Calculated properties

compound; symmetry; experiment; functional; remark; result
Fe6GeTc; Cmmm, orthorhombic; -; r2SCAN meta-GGA; -; "magnetisation 1.89 T; lead of parallel spins over the best other order 31.6 meV per magnetic atom"
zircon-type ScPO4; I41/amd; volume = 10.43 Å³/atom (diffraction); r2SCAN meta-GGA; -; volume 10.5 Å³/atom
CaGa3Pt; I4mm, tetragonal; -; r2SCAN meta-GGA; -; net magnetic moment 0.00 μB/atom
C3N4Zr8; C2/m, monoclinic; -; r2SCAN meta-GGA; -; phonon-limited resistivity at 300 K 23.3 μΩ cm
Sc4Se3Si; I4/mmm, tetragonal; -; r2SCAN meta-GGA; -; net magnetic moment 0.00 μB/atom
Mg2O7Ta2; C2/m, monoclinic; -; r2SCAN meta-GGA; -; "electronic permittivity 3.32; lowest optical vibration at Γ 28 cm⁻¹; highest vibration at Γ, with the longitudinal shift 1034 cm⁻¹"
Ba4O6Zr; R-3c, rhombohedral; -; Boltzmann equation in r2SCAN; -; "share of the lattice thermal conductivity that is tunnelling between modes at 300 K by the Boltzmann equation in r2SCAN 19.03 %; ratio of the lattice thermal conductivity in r2SCAN at 300 K in the best direction to that in the worst 1.53; lattice thermal conductivity in r2SCAN at 300 K in the worst direction 1.76 W/(m K); mean width of the phonons, as a share of their frequency, in r2SCAN at 300 K 3.3 %; mean lattice thermal conductivity at 300 K by the Boltzmann equation in r2SCAN 2.07 W/(m K)"
BiIn2Te3; P-3m1, trigonal; -; r2SCAN+rVV10, for the best-conducting or the mean polarisation; above a zero of ε1 at 0.79 eV that is too damped to count; energy of the lowest plasmon for the best-conducting or the mean polarisation 14.19 eV
AgBr2; C2/m; -; DFT (PBEsol); -; resistivity at 300 K of a square wire 8 nm wide 104.4 μΩ cm
sulvanite Cu3NbSe4; P-43m, cubic; -; r2SCAN+rVV10; -; "static permittivity behind the polarons 7.5; mean energy of the longitudinal polar phonons 34 meV"
Co2FeSc; Fm-3m, cubic; -; r2SCAN meta-GGA; -; "shear modulus 76 GPa; Young's modulus 193 GPa"
Ag2HgS2Se2Sn; C2, monoclinic; -; r2SCANh; -; volume 26.2 Å³/atom